Simulation summary

When CuSbS2 (Pnma) is measured, the smallest direct gap is 1.6 eV (300 K, optical absorption) and the band gap is 1.4 eV (powder, diffuse reflectance). When chalcostibite CuSbS2 is calculated with hybrid DFT (HSE06), the calculated direct band gap is 1.60 eV and the calculated Eg (with SOC) is 1.56 eV. We ran DFT (r2SCAN) on a neutral N-site vacancy in PtHf3N (#63) (N-rich) and found that its formation enthalpy is 4.47 eV. When a (201)-oriented surface of ZnAu3 (#64) is calculated with DFT (r2SCAN), the ΔE_ads of undissociated H2O at the r²SCAN level is -0.54 eV. We ran RPBE on the (201) surface of Ru5Rh7 (Cmmm) and found that its work function Φ is 4.87 eV. When Al28Zr14C35N (#146) (spin-restricted) is calculated with DFT (r2SCAN), the volume per atom is 11.8 A^3/atom. When GaHgLa (#187) is calculated with DFT (r2SCAN), the bulk modulus B0 is 66 GPa. We ran r²SCAN+rVV10 on NiTe (#166) and found that its shear elastic modulus is 14 GPa and its E-modulus is 40 GPa. When a (0001)-oriented surface of Al2Co15Pr2 (#166) is calculated with DFT (r2SCAN), the γ_surf is 1.97 J/m^2. When Y2ZrO5 (C2/c) is calculated with hybrid DFT (HSE06), the calculated direct band gap is 4.88 eV. When CuPd3Ba4 (#25) is calculated with DFT (r2SCAN), the formation energy per atom is -0.45 eV/atom. We ran DFT (r2SCAN) on SnBa2 (#62) and found that its calculated band gap Eg is 0.25 eV. We ran DFT (r2SCAN) on Ti4Rb2O9 (#12) and found that its static εr is 18.6.